Simulation summary

compound, symmetry, system, method, result, experiment
barium gold germanide (Ba2Au3Ge), "Imm2, #44", -, LDA, DOS within ~0.2 eV of E_F 0.488 states/eV per atom, -
gallium telluride (Ga2Te3), "P6_1, #169", -, r²SCAN, hole effective mass (harmonic mean over directions) 0.392 m_0, "Ga2Te3 (α, cubic, F-43m): hole mass = 0.23 m_e"
α-O3SiSr, -, -, MACE-MPA-0 (machine-learned potential), volume 15 Å³ per atom, "volume = 14.87 Å³/atom (293 K, diffraction)"
Li2ThBi2, P-3m1, at 1 GPa, HSE06, theoretical lowest direct bandgap 1.270 eV; hole effective mass (harmonic mean over directions) 0.219 m_0, -
potassium nickel lead oxide (K2NiPbO4), "P2/m, #10", -, r²SCAN, magnetization M 0.2 μ_B/atom, -
intermetallic TaNi7, "P-6m2, #187", -, r²SCAN, volume 11 Å³ per atom, -
intermetallic Al5Zn, "Pmma, #51", -, PBEsol, volume 16 Å³ per atom, -
intermetallic Rh3Ni, "R-3m, #166", -, r2SCAN+SOC, magnetization M 0.3 μ_B/atom, -
PtAg2CuAl4, P3m1, -, HSE06, theoretical band-gap energy 0.0 eV, -
gold nickel fluoride (AuNiF6), "R-3, #148", -, MS0, theoretical band-gap energy 0.0 eV, -
ε-NNi3, -, -, r²SCAN, unit-cell edge length a 4.580 angstrom; c 4.245 angstrom; mass density 8.187 g/cm^3; ⟨d_NN⟩ 1.869 angstrom; shortest Ni–X distance (X in the first shell) 1.869 angstrom; first-shell Ni bond distance (max.) 1.869 angstrom, "a = 4.62, c = 4.3 Å (hexagonal, recovered from 20 GPa and 2000 K, electron diffraction); NNi3 (hexagonal, P6322): density = 7.66 g/cm³"
intermetallic TaAu3, "Pmmn, #59", -, PET-OMat-S (machine-learned potential), volume 18 Å³ per atom, -